Computed values

- pyrite iron(II) disulfide: GGA-PBEsol volume 13 Å³ per atom [observed: volume = 13.24 Å³/atom (diffraction)]
- ordered Ga₀.₅Al₀.₅As (space group #156): GGA-PBEsol volume 23 Å³ per atom
- ordered Ga₀.₅Al₀.₅ (space group #166), +3% biaxial strain parallel to (101̄0): LDA volume 16 Å³ per atom
- AgPd₆AuSn₄ (space group #12), -1% biaxial strain parallel to (001): PET-OMAD-S (machine-learned potential) volume 17 Å³ per atom
- Sc₂PtPd (space group #225): PET-OMAD-S (machine-learned potential) volume 17 Å³ per atom
- BaAl2SnO6 (space group P4/mmm): MACE-MPA-0 (machine-learned potential) volume 11 Å³ per atom
- Co₂AlCu (space group #187): MACE-MPA-0 (machine-learned potential) volume 12 Å³ per atom
- Si7C6Ge (space group R3m), at 4 GPa: rev-vdW-DF2 volume 12 Å³ per atom